DFT results

crystal & space group & functional & result & observed \\
\hline
Zn$_3$SeS$_2$ & Cmc2$_1$ & a calculation of effective masses (r2SCAN on HSE06's structure, without spin-orbit coupling) & hole effective mass in the lightest direction 0.27 m0; highest hole effective mass in any crystal direction 6.346 m0; energy separation to the next band at the valence band maximum 0.24 eV & - \\
WZ InP & - & a calculation of effective masses (r2SCAN on HSE06+D3's structure, without spin-orbit coupling) & hole effective mass in the lightest direction 0.60 m0; highest hole effective mass in any crystal direction 0.97 m0; energy separation to the next band at the valence band maximum 0.00 eV; smallest splitting between the lowest and next conduction bands near the conduction band minimum 0.24 eV; minimum VB1–VB2 splitting over states near the VBM 0.00 eV; larger of the average electron and hole effective masses in r2SCAN 0.69 m0 & InP (P63mc): hole mass 0.81 m_e (nanostructure, along c, magneto-photoluminescence up to 29 T) \\
MoO$_3$ & I4mm & r2SCAN+D4 & hole effective mass in the lightest direction 1.04 m0; energy separation to the next band at the valence band maximum 1.68 eV; electron effective mass averaged in the layer plane 0.18 m0 & - \\
SrS3 & P-421m & a calculation of effective masses (r2SCAN on HSE06+D3's structure, without spin-orbit coupling) & hole effective mass in the lightest direction 2.11 m0; highest hole effective mass in any crystal direction 2.30 m0; energy separation to the next band at the valence band maximum 0.00 eV; smallest splitting between the lowest and next conduction bands near the conduction band minimum 0.21 eV; minimum VB1–VB2 splitting over states near the VBM 0.00 eV & - \\
SnAs$_2$O$_6$ & P$\bar{3}$1m & a calculation of effective masses (r2SCAN on HSE06's structure, without spin-orbit coupling) & hole effective mass in the lightest direction 0.37 m0; highest hole effective mass in any crystal direction 0.85 m0; energy separation to the next band at the valence band maximum 2.42 eV; smallest splitting between the lowest and next conduction bands near the conduction band minimum 2.01 eV; minimum VB1–VB2 splitting over states near the VBM 2.22 eV & - \\
Ga$_2$CuGe$_2$P$_5$ & C2 & r2SCAN & hole effective mass in the lightest direction 0.15 m0; highest hole effective mass in any crystal direction 1.97 m0; density of states effective mass of holes m$_{dh}$ 0.55 m0; energy separation to the next band at the valence band maximum 0.13 eV; minimum VB1–VB2 splitting over states near the VBM 0.08 eV; magnitude of the exchange splitting of the valence band edge 0.00 eV & - \\
BiGeAsO6 & P312 & a calculation of effective masses (r2SCAN on HSE06's structure, without spin-orbit coupling) & hole effective mass in the lightest direction 0.42 m0; highest hole effective mass in any crystal direction 0.78 m0; energy separation to the next band at the valence band maximum 1.51 eV; smallest splitting between the lowest and next conduction bands near the conduction band minimum 1.15 eV; minimum VB1–VB2 splitting over states near the VBM 1.33 eV & - \\
GaSI & Pca2$_1$ & a calculation of effective masses (r2SCAN on HSE06+D3's structure, without spin-orbit coupling) & hole effective mass in the lightest direction 1.45 m0; highest hole effective mass in any crystal direction 12.89 m0; energy separation to the next band at the valence band maximum 0.04 eV; smallest splitting between the lowest and next conduction bands near the conduction band minimum 0.18 eV; minimum VB1–VB2 splitting over states near the VBM 0.00 eV & - \\